Computed values

compound & symmetry & case & experiment & functional & remark & result \\
\hline
Nb2RuB2 & P4/mnc & - & - & phonons alone in r²SCAN, at 300 K & - & r2SCAN electron mean free path at 300 K 2.8 nm \\
CaZn2As2 & P-3m1 & temperature: 600, bands: hse06, carriers: electrons, doping: 19 & - & AMSET without the carriers' screening of phonons (r²SCAN's bands fitted to HSE06's, with spin-orbit coupling) & - & electron mobility at 600 K (AMSET) 68 cm²/Vs; electron drift mobility along the second-best axis at T = 600 K from AMSET 96 cm²/Vs; fraction of electron scattering due to polar phonons in the pure crystal at 600 K 87 %; intrinsic electron–polar-phonon scattering rate at 600 K 84.3 per ps; μ_n from AMSET at 600 K and 10¹⁹ electrons/cm³ 58 cm²/Vs; σ (AMSET, n_e = 10¹⁹ cm⁻³, T = 600 K) 93 S/cm \\
Fe3Rh2Ir3 & P4/mmm & - & - & r²SCAN & - & largest site-resolved magnetic moment 3.28 μ_B; saturation magnetization 0.00 T; unsigned degree of spin polarisation at E_F 0.00 %; lowest energy among non-FM spin configurations, referenced to FM -84 meV per magnetic atom \\
GeSbTe3 & R-3 & temperature: 600, bands: hse06, carriers: holes, doping: 19 & - & perturbation theory (r²SCAN) & - & optical dielectric constant (AMSET input) 18.3 \\
MoSiSe2S2 & P3m1 & - & - & DD-RSH-CAM with spin-orbit coupling & - & theoretical E_g^dir − E_g (DD-RSH-CAM) 0.83 eV \\
Zr7NbW & R3 & - & - & r²SCAN & - & crystal density 7.75 g/cm3; energy relative to competing phases 105 meV/atom; cohesive energy E_c 5.94 eV atom⁻¹; electronic density of states at the Fermi level N(E_F) 0.95 per eV per atom \\
La2RhIrB2 & P21 & - & - & r²SCAN & - & shear modulus G 31 GPa; modulus of elasticity in tension 85 GPa \\
CsKIn2Sb8(001) surface & P2 & - & - & r²SCAN+rVV10 & - & ionization potential 2.48 eV \\
Na2YScS4 & R-3m & - & - & r²SCAN & - & shear modulus G 36 GPa; modulus of elasticity in tension 87 GPa \\
MgInGaSnP4 & I-4 & - & - & HSE06 & - & cell volume per atom 23.9 A^3/atom \\
Cs2Rb4O & I4/mmm & - & - & r²SCAN & - & total magnetic moment per atom 0.00 μB/atom \\
HfCu4Si2 & P42/mnm & - & - & r²SCAN & - & ΔE_f -0.33 eV atom⁻¹ \\
CaMgCd2O4 & Pmn21 & - & - & r²SCAN & - & cell volume per atom 15.2 A^3/atom \\
CoGa2S4 & I-4 & - & - & HSE06 & - & ΔE_f -0.84 eV atom⁻¹ \\
Mo2IrB3 & Cmcm & - & - & r²SCAN+rVV10 & - & ΔE_f -0.33 eV atom⁻¹ \\
thortveitite (Sc2Si2O7) & - & - & - & r²SCAN, Reuss's bound at 300 K & - & Reuss bulk modulus K_R at 300 K (r2SCAN) 167.4 GPa \\
Sr2Rh4IrB4 & Fmmm & - & - & r²SCAN & - & shear modulus G 92 GPa; modulus of elasticity in tension 235 GPa \\
Sc8O & P-3m1 & - & - & a learned potential, quasi-harmonic to first order, on a structure that the potential relaxed and DFT didn't & - & average linear thermal expansion coefficient at 300 K (machine-learning potential) 10.0 ×10⁻⁶ K⁻¹; mean linear thermal expansion coefficient from 300 to 1000 K predicted by a machine-learning potential 10.6 ×10⁻⁶ K⁻¹; thermodynamic Grüneisen parameter at 300 K computed with a machine-learned interatomic potential 1.13; α_V K_T (300 K, ML potential) 1.99 MPa/K; α_a(300 K) from a machine-learned interatomic potential 7.1 ×10⁻⁶ K⁻¹; linear thermal expansivity parallel to b at T = 300 K (machine-learned force field) 7.1 ×10⁻⁶ K⁻¹ \\
SnSe2 & R-3m & - & - & G0W0@r²SCAN (with r²SCAN's spin-orbit coupling added) & - & theoretical lowest direct energy gap at the G0W0 level including spin–orbit interaction 1.36 eV; theoretical energy of the minimum direct gap above E_g in G₀W₀ with SO coupling 0.20 eV \\
Cd4SbPI2 & Pc & - & - & r²SCAN+rVV10 & - & ΔE_f -0.31 eV atom⁻¹ \\
HgTe6 & C2 & - & - & r²SCAN & - & crystal density 6.54 g/cm3; energy relative to competing phases 16 meV/atom; cohesive energy E_c 2.05 eV atom⁻¹ \\
Cr2SiO5(001) surface & P-1 & - & - & r²SCAN & - & ionization potential 5.73 eV \\
CaMg2N2 & P-3m1 & gap: HSE06, wavelength: 193, period: 100, width: 30, height: 150 & - & an index that was given by hand & a lower bound, with an index that was given by hand & extinction ratio of the wire grid at 193 nm 64.4 dB \\
Cu2GaAlO4 & R-3m & - & CuAl0.5Ga0.5O2 (alloy, R-3m): band gap 2.84 eV (optical absorption) & HSE06 & - & theoretical lowest direct bandgap 3.89 eV; theoretical band gap with SOC 2.87 eV \\
LiSc4B4O2N & P-3m1 & - & - & PBEsol & - & bulk elastic modulus 159 GPa \\
Pr2BC2(110) surface & C2/m & - & - & r²SCAN & - & surface energy γ 0.97 J m⁻² \\
Zn3InPTe3 & R3m & - & - & DD-r²SCANH with spin-orbit coupling & - & theoretical E_g 1.20 eV \\
Tl2SiTe3 & Pnma & - & - & r²SCAN+rVV10 & - & shear modulus G 10 GPa; modulus of elasticity in tension 27 GPa \\
ordered Hg0.5Zn0.5Te & I-42d & temperature: 300, mass of: Hg, mass: 112.4 & - & Boltzmann equation in r²SCAN, with Hg's mass set to 112.4 & - & orientation-averaged phonon thermal conductivity at 300 K from the Boltzmann transport equation using r²SCAN and a modified mass for one element 1.64 W/(m K); maximum directional κ_L at 300 K from the r2SCAN phonon Boltzmann transport equation with one element's mass modified 1.72 W/(m K); minimum over directions of the lattice thermal conductivity κ_l at 300 K from r2SCAN Boltzmann transport with mass substitution on one element 1.61 W/(m K); ratio of maximum to minimum directional lattice thermal conductivity at 300 K from the Boltzmann transport equation with r2SCAN and an altered atomic mass for one element 1.07; κ_lat (avg., isotopically pure, 300 K, r2SCAN-BTE, mass of one element modified) 1.65 W/(m K); mean relative phonon linewidth at 300 K (BTE, r2SCAN, one element's mass changed) 3.45 % \\
InGa2N3 & Pna21 & - & - & r²SCAN+rVV10 & - & ΔE_f -0.51 eV atom⁻¹ \\
Sr2Te5Br2 & Cmcm & - & - & rev-vdW-DF2 & - & total magnetic moment per atom 0.00 μB/atom \\
CoRh2O4 & Fd-3m & - & - & r²SCAN & - & theoretical lowest direct bandgap 1.03 eV \\